| Compound | Symmetry | System | observed | Method | Remark | Result |
|---|---|---|---|---|---|---|
| cubic magnesium telluride | F-43m, no. 216 | -2% uniaxial strain along [110] | unstrained MgTe (zincblende, F-43m): band gap 3.4 eV (direct, low temperature) | GLLB-SC | - | calculated E_g (direct) 4.371 eV |
| monoclinic As4CdHgSr4 | Cm, no. 8 | -0.5% biaxial strain in the (001) plane | - | HSE | - | calculated E_g (direct) 0.869 eV; E_strain 0.397 meV/atom; direction-averaged in-plane stress σ_ip (positive for tension) -0.442 GPa |
| orthorhombic zinc germanate | Cmmm, no. 65 | on the lattice of Zn2SnO4 | unstrained Zn2GeO4 (R-3): band gap 4.4 eV (powder, diffuse reflectance) | mTASK | - | calculated E_g (direct) 2.173 eV |
| Cu4Cd2SiGeS8 | Pm | - | - | HISS | - | calculated E_g (direct) 2.648 eV |
| GaInO3 II | - | +0.75% shear strain between [0001] and [11-20] | unstrained GaInO3 (β-Ga2O3 type, C2/m): band gap 3.3 eV (approximate) | GGA-PBEsol | - | calculated E_g (direct) 1.761 eV |
| tetragonal ordered Sn0.5Ge0.5S2 | I-4, no. 82 | +4.5% biaxial strain in the (100) plane, other dimensions held | - | LDA | - | calculated E_g (direct) 1.841 eV |
| 3R-molybdenum disulfide | R3m, no. 160 | - | - | r²SCAN+rVV10 | - | calculated E_g (direct) 1.802 eV |
| MgCd2BeTe4 | Pm | - | - | HSE | - | calculated E_g (direct) 2.225 eV |
| cubic CdCl6Rb2Sr | Fm-3m, no. 225 | - | - | LC-ωPBE | - | calculated E_g (direct) 11.21 eV |
| β-gallium(II) sulfide | P63/mmc, no. 194 | +3.38% shear strain between [1-100] and [11-20] | unstrained GaS (hexagonal, P63/mmc): smallest direct gap 3.05 eV | r²SCAN+D3(BJ) | - | calculated E_g (direct) 2.207 eV |
| tetragonal AlB4N5 | I-4m2, no. 119 | -1% uniaxial strain along [110] | - | evGW0@r²SCAN | - | calculated E_g (direct) 5.352 eV |
| monoclinic Bi2F8Hg | C2/m, no. 12 | - | - | GW (G0W0@HSE06) | - | calculated E_g (direct) 6.446 eV |
| trigonal Al3GaIn2P6 | P31m, no. 157 | - | - | LDA | - | calculated E_g (direct) 1.491 eV |
| tetragonal As2Ca2CsK | P4mm, no. 99 | - | - | LDA | - | calculated E_g (direct) 1.441 eV |
| Bi2Se3 | P-3m1 | - | Bi2Se3 (tetradymite, R-3m): band gap 0.27 eV (298 K) | r²SCAN+D4 | - | calculated E_g (direct) 0.789 eV |
| B1 magnesium oxide | - | +1.5% uniaxial strain along [111] | unstrained MgO (magnesia, Fm-3m): band gap 7.8 eV | HSE | - | calculated E_g (direct) 6.463 eV |
| rhombohedral Sb2Se2Te | R3m, no. 160 | - | - | HSE06+D3(BJ) | - | calculated E_g (direct) 0.455 eV |
| orthorhombic AsIrTe | Pmn21, no. 31 | +1% biaxial strain in the (100) plane | - | HSE | - | calculated E_g (direct) 1.976 eV; E_strain 3.807 meV/atom; direction-averaged in-plane stress σ_ip (positive for tension) 2.938 GPa |
| rhombohedral GaIn2N5Y2 | R-3m, no. 166 | - | - | AM05 | - | calculated E_g (direct) 1.425 eV |
| RbLiSe | P4/nmm | on the lattice of KLiSe | - | HSE | - | calculated E_g (direct) 3.917 eV |
| tetragonal hafnium germanate | I-4m2, no. 119 | - | - | LDA | - | calculated E_g (direct) 3.314 eV |
| tetragonal HgNa2Se2 | I4/mmm, no. 139 | +0.8% biaxial strain in the (001) plane | - | GLLB-SC | - | calculated E_g (direct) 2.932 eV |
| Sc6InN7 | Immm | - | - | HISS | - | calculated E_g (direct) 2.120 eV; hole effective mass (harmonic mean over directions) 0.461 m_e |
| Cu2Al2SeS3 | C2 | +2% uniaxial strain along [010], other dimensions held | - | BLYP | - | calculated E_g (direct) 1.541 eV |
| Al4N3P | Cm | +0.75% shear strain between [010] and [100] | - | r²SCAN | - | calculated E_g (direct) 0.870 eV |
| tetragonal Cd2CuGaTe4 | I-42m, no. 121 | - | - | r²SCAN0 | - | calculated E_g (direct) 2.104 eV |
| trigonal Cd2MgS2Te | P3m1, no. 156 | - | - | HSE | - | calculated E_g (direct) 1.015 eV; hole effective mass (harmonic mean over directions) 0.328 m_e |
| chalcopyrite CdGeP2 | I-42d | -3% biaxial strain in the (110) plane | unstrained CdGeP2 (chalcopyrite, I-42d): band gap 1.8 eV (298 K) | HISS | - | calculated E_g (direct) 1.849 eV; E_strain 20.49 meV/atom; direction-averaged in-plane stress σ_ip (positive for tension) -5.013 GPa |
| tetragonal InN4Sc2Y | I4/mmm, no. 139 | - | - | r²SCAN | - | calculated E_g (direct) 1.080 eV |
| stannite Cu2HgGeS4 | I-42m | -2.25% uniaxial strain along [110] | unstrained Cu2HgGeS4 (high-temperature orthorhombic, Pmn21): band gap 1.6 eV | PBEsol+D3(BJ) | doubtful: the gap is so narrow that the bands may be crossed or inverted | calculated E_g (direct) 0.071 eV |
| rhombohedral GaLiO6Sn2 | R3, no. 146 | - | - | ωB97X | - | calculated E_g (direct) 8.919 eV |
| tetragonal MgSSe2Zn2 | I-4m2, no. 119 | +3% biaxial strain in the (100) plane | - | N12-SX | - | calculated E_g (direct) 2.806 eV |